First-principles data

| compound | symmetry | system | theory | remark | result | expt. |
|---|---|---|---|---|---|---|
| tantalum tungsten sulfide (TaWS$_{4}$) | Cm | +1.2% [100] uniaxial strain | DFT (PBE) | doubtful: the average over energy may be far from the value at the Fermi level itself, and can even change the other way | DOS near E$_{F}$ (about ±0.4 eV) 0.317 states/eV per atom | - |
| Nb2TiMoO8 | Cm | - | r2SCAN meta-GGA | not the ground state | DOS near E$_{F}$ (about ±0.4 eV) 0.238 states/eV per atom; spin polarization P close to the Fermi level 32.01 %; highest spin moment of any atom 1.318 Bohr magnetons | - |
| tungsten vanadium carbide (WVC$_{2}$) | P3m1 | lattice fixed to that of WSiC$_{2}$ | MS2 | - | DOS near E$_{F}$ (about ±0.4 eV) 0.458 states/eV per atom | - |
| ruthenium iridium oxide (RuIrO$_{4}$) | P-42$_{1}$m | - | r2SCAN+rVV10 | - | DOS near E$_{F}$ (about ±0.4 eV) 0.459 states/eV per atom | - |
| BaMn2As2 | I4/mmm | spins alternating (110) planes | DFT (PBE) | - | DOS near E$_{F}$ (about ±0.4 eV) 0.392 states/eV per atom; highest spin moment of any atom 3.498 Bohr magnetons; energy referenced to the solution from a ferromagnetic initial guess -114.1 meV per Mn atom | BaMn2As2 (ThCr2Si2 type, I4/mmm): ordered moment = 3.9 μB (for Mn) |
| niobium tungsten sulfide (NbW$_{3}$S$_{8}$) | Imm2 | -3% (010) biaxial strain | GFN1-xTB (tight binding) | - | DOS near E$_{F}$ (about ±0.4 eV) 0.368 states/eV per atom; E$_{strained}$ − E$_{unstrained}$ 21.08 meV atom⁻¹; ⟨σ$_{∥}$⟩ (tension positive) -7.138 GPa | - |
| HfW2TiO8 | P2/m | - | DFT (PBE) | - | DOS near E$_{F}$ (about ±0.4 eV) 0.537 states/eV per atom | - |
| CoNi3Si8 | Pm-3m | - | WC | doubtful | DOS near E$_{F}$ (about ±0.4 eV) 0.168 states/eV per atom | - |
| cesium lanthanum tantalum oxide (Cs$_{2}$LaTa$_{2}$O$_{8}$) | P4/mmm | -0.8% [100] uniaxial strain | DFT (PBE) | doubtful: the average over energy may be far from the value at the Fermi level itself, and can even change the other way | DOS near E$_{F}$ (about ±0.4 eV) 0.379 states/eV per atom | - |
| Chevrel phase CaMo$_{6}$S$_{8}$ | - | - | GFN1-xTB (tight binding) | - | DOS near E$_{F}$ (about ±0.4 eV) 0.558 states/eV per atom | - |
| ordered WReS$_{2}$Te$_{0.5}$Se$_{1.5}$ | Pm | at 1.5 GPa | DFT (PBE) | - | DOS near E$_{F}$ (about ±0.4 eV) 0.385 states/eV per atom | - |
| molybdenum rhenium telluride (MoReTe$_{4}$) | C2/m | -1.2% [010] uniaxial strain | optB88-vdW | - | DOS near E$_{F}$ (about ±0.4 eV) 0.379 states/eV per atom | - |